{"formula": "Sc6AlGaN2", "sg": "Fm-3m", "xc": "HSE06", "calculated energy band gap [eV]": 0.00}
{"formula": "Sc3ZnAl3Ge2", "sg": "P-62m", "xc": "LDA", "calculated energy band gap [eV]": 0.00}
{"formula": "Co7In", "sg": "Fm-3m", "case": "on the lattice of Rh7In", "xc": "PBEsol", "calculated energy band gap [eV]": 0.00}
{"formula": "Li3LaBi2", "sg": "P-3m1", "xc": "LDA (VWN)", "calculated energy band gap [eV]": 0.15}
{"formula": "Mg2CdZnTe4", "sg": "Pmm2", "xc": "evGW0@r2SCAN", "calculated energy band gap [eV]": 2.81}
{"formula": "KNa2BiBr6", "sg": "R3", "case": "+0.8% biaxial strain in the (0001) plane", "xc": "revTPSS", "calculated energy band gap [eV]": 3.82}
{"formula": "half-Heusler MgAuSn", "xc": "r2SCAN+SOC", "calculated energy band gap [eV]": 0.00}
{"formula": "Li2O", "sg": "Fm-3m", "case": "-0.5% uniaxial strain along [001]", "xc": "HSE06", "calculated energy band gap [eV]": 6.59, "experiment": "unstrained Li2O (Fm-3m): band gap 8.0 eV"}
{"formula": "MgCd3", "sg": "Pm-3m", "xc": "MN12-SX", "calculated energy band gap [eV]": 0.00, "experiment": "MgCd3 (DO_19, P63/mmc): band gap 0 eV (a metal, no gap)"}
{"formula": "InGa5P4As2", "sg": "P3m1", "xc": "evGW0@r2SCAN", "calculated energy band gap [eV]": 1.41}
{"formula": "Ca2MgTe2S", "sg": "Immm", "xc": "PBEsol", "calculated energy band gap [eV]": 1.82}
{"formula": "HgCN2", "sg": "P2_1/c", "xc": "optB88-vdW", "calculated energy band gap [eV]": 1.91}
{"formula": "Bi4Se3O4", "sg": "Amm2", "case": "-3.6% biaxial strain in the (010) plane, other dimensions held", "xc": "HSE06", "calculated energy band gap [eV]": 1.30}
{"formula": "Ti3WPt2", "sg": "P4/mmm", "xc": "r²SCAN", "calculated energy band gap [eV]": 0.00}
{"formula": "hexagonal LiO", "sg": "P6_3/mmc", "case": "+1.6% biaxial strain in the (0001) plane", "xc": "r²SCAN", "calculated energy band gap [eV]": 2.81, "experiment": "unstrained LiO (P63/mmc): optical gap 3.0 eV (powder, 295 K, UV/Vis diffuse reflectance)"}
{"formula": "SrSnO3", "sg": "Cmcm", "xc": "HSE06", "calculated energy band gap [eV]": 4.19, "experiment": "SrSnO3 (Pnma): band gap 4.0 eV (approximate value)"}
{"formula": "FeMn4", "sg": "I4/m", "case": "on the lattice of FeNi4", "xc": "HISS", "remark": "doubtful: it relaxed to a cell whose proportions differ from the given one's by over 8%", "calculated energy band gap [eV]": 0.00}
{"formula": "TaZnAl", "sg": "P4/nmm", "xc": "HSE06", "calculated energy band gap [eV]": 0.00}
{"formula": "Y3HfAl8", "sg": "P3m1", "case": "on the lattice of Sc3HfAl8", "xc": "HSE06", "calculated energy band gap [eV]": 0.00}
{"formula": "Pb4SSe2Te", "sg": "P4/mmm", "xc": "HISS", "calculated energy band gap [eV]": 0.63}
{"formula": "LaSc2Zn", "sg": "P4mm", "xc": "PBEsol", "calculated energy band gap [eV]": 0.00}
{"formula": "tetragonal perovskite SrHfO3", "case": "+0.75% biaxial strain in the (110) plane", "xc": "LC-ωPBE", "calculated energy band gap [eV]": 11.17, "experiment": "unstrained SrHfO3 (cubic perovskite, Pm-3m): band gap 6.1 eV"}
{"formula": "Na2CrOCl5", "sg": "Cm", "xc": "vdW-DF-cx", "calculated energy band gap [eV]": 1.19}
{"formula": "Be2Zn2Se3Te", "sg": "R3m", "xc": "sX-LDA", "calculated energy band gap [eV]": 1.49}
{"formula": "Lu3GeSe2", "sg": "Immm", "xc": "HSE06", "calculated energy band gap [eV]": 0.00}
{"formula": "InGaP2", "sg": "P3m1", "xc": "HSE06", "calculated energy band gap [eV]": 1.49, "experiment": "InGaP2 (phase not stated): band gap 1.86 eV (lattice-matched to GaAs; varies with ordering)"}
{"formula": "Hf3TiO8", "sg": "C2/m", "xc": "AK13", "calculated energy band gap [eV]": 2.96}
{"formula": "Cs4TlF5", "sg": "I4", "xc": "HSE06", "calculated energy band gap [eV]": 5.89}
{"formula": "Fr2CsK3Br6", "sg": "C2/m", "xc": "r²SCAN", "calculated energy band gap [eV]": 4.66}
{"formula": "Ta2Rh", "sg": "I4/mcm", "xc": "LDA", "calculated energy band gap [eV]": 0.00}
{"formula": "In3AlO6", "sg": "P-6m2", "case": "+1.6% uniaxial strain along [11-20]", "xc": "evGW0@r2SCAN", "calculated energy band gap [eV]": 2.87}
{"formula": "SnGe7", "sg": "I-42m", "xc": "LDA", "calculated energy band gap [eV]": 0.00, "experiment": "SnGe7 (alloy, Fd-3m): band gap 0.49 eV (film, 4 K, photoluminescence peak)"}